Calculated properties

We ran HSE03 on the (10-10) surface of hexagonal ZrPo (space group P63/mmc, no. 194) (16.3 Å film) (remark: doubtful: it includes the strain energy of another functional's geometry) and found that its surface energy is 0.64 J/m^2. When vanadium at the Zr position in cubic ZrRuNiIn (space group F-43m, no. 216) (1 in 8) is calculated with GGA-PBEsol, the N(E) within ~0.4 eV of E_F is 0.739 states/eV per atom. We ran HSE on the (010) surface of orthorhombic Ag2SnSSe2 (space group Cmc21, no. 36) (7.2 Å film) and found that its calculated band-gap energy is 1.70 eV. We ran r²SCAN on orthorhombic NiPtAl (space group Pnma, no. 62) and found that its average distance d_avg from Ni to the 13 nearest atoms is 2.696 angstrom. We ran optPBE-vdW on I substituting for Te (site 3 of 6) in BiInSb2Te6 (space group Cm) (1 in 18) (remark: doubtful: it includes the strain energy of another functional's geometry) and found that its substitutional energy is -0.32 eV. We ran GGA-PBEsol on monoclinic Cd4FeOTe2Se2 (space group C2, no. 5) and found that its V/N is 26.0 Å³ per atom. We ran r²SCAN on Va_Te× (4-fold site) in monoclinic RuFeTe4 (space group P2/m, no. 10) (24-atom cell) and found that its average displacement of first-nearest-neighbor atoms away from the defect site is -0.012 angstrom and its maximum host-atom displacement Δr_max is 0.287 angstrom. We ran r²SCAN on tetragonal Cs3TcO4 (space group I-42m, no. 121) (remark: doubtful) and found that its harmonic average of the effective mass of holes over crystal directions is 4.339 m0. We ran DFT-LDA on a neutral Mo vacancy in Mo3Se3I (space group R-3) (28-atom cell) and found that its N(E) within ~0.4 eV of E_F is 0.460 states/eV per atom. When the (100) surface of CaMgPt2Al (space group I-4m2) (10.2 Å film) is calculated with HSE (remark: doubtful), the N(E) within ~0.2 eV of E_F is 0.346 states/eV per atom. We ran HSE on monoclinic GaAl4PSb4 (space group Cm, no. 8) and found that its calculated widest band gap in the vicinity of the Fermi level is 1.081 eV and its calculated E_gap (HOMO-LUMO) is 1.081 eV. We ran N12 on monoclinic Sc4CuSeS2 (space group P2/m, no. 10) and found that its N(E) within ~0.4 eV of E_F is 0.588 states/eV per atom. When O_i× in orthorhombic PdAu3 (space group Pmm2, no. 25) (32-atom cell, Au-rich) is calculated with HSE (remark: doubtful: it includes the strain energy of another functional's geometry), the E_form is 2.20 eV. Experimentally, BaSi2 (Pnma) has a = 8.92, b = 6.75, c = 11.57 Å (diffraction, on the paper's own axes). We ran r²SCAN on orthorhombic barium disilicide and found that its a-axis length is 9.023 angstrom, its unit cell dimension b is 6.756 angstrom and its c-axis length is 11.61 angstrom. We ran PET-MAD-S 1.6 (machine-learned potential) on Cd_In in tetragonal BaAu2InBi (space group I-4m2, no. 119) (1 in 5) and found that its substitutional energy is 0.14 eV. When monoclinic SnTiO3 (space group P21/m, no. 11) is calculated with r²SCAN, the formation energy per atom is -2.50 eV atom⁻¹. We ran GGA-PBEsol on the (110) surface of cubic MgRhCoSi (space group F-43m, no. 216) (8.2 Å film) and found that its surface energy is 1.63 J/m^2. We ran GGA-PBEsol on a neutral Al-on-Sc antisite in ScAu4Zn2Al (space group R-3m) (32-atom cell, from the pure elements) and found that its E_form is 1.58 eV. When monoclinic Gd2Ge2O7 (gadolinium pyrogermanate) (space group C2/m, no. 12) is calculated with rigid-ion Morse (force field), the shear modulus (VRH average) is 46.75 GPa, the modulus of elasticity (Hill average) is 122.2 GPa, the Voigt-Reuss-Hill Poisson ratio ν_VRH is 0.307, the v_L (polycrystal) is 5.348 km s⁻¹, the S-wave velocity of the polycrystalline material is 2.823 km s⁻¹ and the Debye temperature from elastic constants is 383.4 K. As measured, MoSi2 (I4/mmm) has a work function of 4.5 eV (approximate mid-value of reported values). When the (001) surface of orthorhombic MoSi2 (molybdenum disilicide) (space group Pnma, no. 62) (4.2 Å film) is calculated with HSE, the work function φ is 3.82 eV. When Hg substituting for Al in Au7Al3 (space group P63mc) (1 in 12) is calculated with HSE, the substitutional energy is 1.04 eV. When orthorhombic Ta2CuCo3Al3 (space group Amm2, no. 38) is calculated with r²SCAN, the average distance d_avg from Ta to the 13 nearest atoms is 2.754 angstrom. When tetragonal HfTaTe (space group P4/nmm, no. 129) is calculated with HSE06+D3(BJ) (remark: doubtful), the N(E) within ~0.4 eV of E_F is 0.472 states/eV per atom. We ran optB88-vdW on monoclinic Ge2Te (space group P21/m, no. 11) and found that its calculated band-gap energy is 0.00 eV.